DFT results

MnHfTa₂O₆ (P1) was studied in GGA-PBE, where its D_calc equals 9.70 g/cm³, its energy above the convex hull of competing phases equals 397 meV per atom, its cohesive energy equals 6.79 eV/atom and its DOS at EF equals 0.09 per eV per atom. PtAuSn₅Bi₂ (R3m) was studied in r²SCAN, where its net spin moment equals 0.0 μB/atom. Within GGA-PBE, Nb₃Co₄Si₄ (Immm) is found to have an E_form of -0.6 eV/atom. CuGaGeS₄ (I-4) was studied in r2SCANh, where its calculated smallest direct gap equals 2.80 eV, its D_calc equals 3.88 g/cm³ and its energy above the convex hull of competing phases equals 2 meV per atom. Measurements on CuGaGeS4 (tetragonal) find a density of 3.88 g/cm³ (calculated from lattice parameters, X-ray). Within HSE, LuAgS₂ (I4₁md) is found to have a calculated smallest direct gap of 3.20 eV. TmLuO3 (R32) was studied in r²SCAN, where its E_form equals -3.9 eV/atom. Within r²SCAN, LiMg6MnO8 (P4/mmm) is found to have an E_form of -2.8 eV/atom. Within r2SCAN+D4, Si₃F₁₀ (Cm) is found to have a net spin moment of 0.0 μB/atom. Within r²SCAN, Ni₃Fe₂TiO₈ (R-3m) is found to have a cell volume per atom of 10 Å3/atom. Cs₂CoF₄ (I4/mmm) was studied in r²SCAN, where its cell volume per atom equals 25 Å3/atom. Within r2SCAN+rVV10, NaRuO₂ (C2/m) is found to have a net spin moment of 0.2 μB/atom. Within HSE, BeAlAsTe (P3m1) is found to have a calculated Eg of 2.5 eV. Within r2SCAN+rVV10, RbAcMg2S4 (R-3m) is found to have an E_form of -1.8 eV/atom. Within HSE, FeOF (Cm) is found to have a calculated smallest direct gap of 3.75 eV and a D_calc of 4.52 g/cm³. In experiments on FeOF (rutile, P42/mnm), the density is 4.56 g/cm³ (X-ray density, X-ray cell). Within DFT (HSE06), Cd₂Ni₃O₅ (R-3m) (start: HSE06) is found to have a HSE06 generalized Kohn–Sham gap underlying the G₀W₀ calculation of 1.81 eV. Within r²SCAN, LiFe2N2 (Cc) is found to have an E_form of -0.2 eV/atom. chalcopyrite AgAlS₂ (I-42d) was studied in r2SCANh, where its E_form equals -1.0 eV/atom. Within GGA-PBE, NiBeB₂ (Amm2) is found to have a cell volume per atom of 8 Å3/atom. Na₂ReCl₆ (R-3) was studied in r2SCAN+rVV10, where its E_form equals -1.5 eV/atom. Within r²SCAN, ZrNb₃ (P4/nmm) is found to have an E_form of 0.0 eV/atom. Within r2SCAN+D4, NbSeOF7 (P1) is found to have a D_calc of 3.53 g/cm³ and an energy above the convex hull of competing phases of 9 meV per atom. CsAgCoF6 (C2/c) was studied in r2SCANh, where its E_form equals -2.2 eV/atom. Within r2SCAN+rVV10, As₄TeSe₅ (P-1) is found to have an E_form of -0.1 eV/atom. Na₆Mn₅Te₈ (P1) was studied in a learned potential, which relaxed it where DFT didn't, where its MLIP-relaxed volume equals 30.91 Å3/atom, its ΔEf (MLIP-only relaxation) equals -0.786 eV/atom and its energy above hull after MLIP-only relaxation equals 59 meV per atom. Within r²SCAN, ZrAuGa (F-43m) is found to have a cell volume per atom of 20 Å3/atom. Within PBEsol+DMFT at 600 K, delafossite AgFeO2 (R-3m) (double counting: following, kelvin: 600) is found to have a magnetic-ion contribution to the states at the poorer edge of that gap of 6 %. Within r²SCAN, LaYbAl₄ (F-43m) is found to have a cell volume per atom of 21 Å3/atom. Within r2SCAN+rVV10, BiSeI (P3m1) is found to have a cell volume per atom of 35 Å3/atom. As measured, BiSeI (Pnma) has a volume of 32.34 Å³/atom (293 K, diffraction). Within r2SCAN+rVV10, TaF₃ (P-62m) is found to have an E_form of -2.6 eV/atom. cubic HfO₂ (Fm-3m) was studied in r²SCAN, where its D_calc equals 10.80 g/cm³, its energy above the convex hull of competing phases equals 81 meV per atom and its cohesive energy equals 7.74 eV/atom. In experiments on it, the density is 10.43 g/cm³ (cubic). In experiments on HfO2 (monoclinic, P21/c), the cohesive energy is 7.81 eV per atom (atomization enthalpy at 298 K, thermochemical cycle). GaCl₃ (C2/m) was studied in r2SCAN+D4, where its net spin moment equals 0.0 μB/atom. Hf6Pt2As (P-62m) was studied in r²SCAN, where its net spin moment equals 0.0 μB/atom.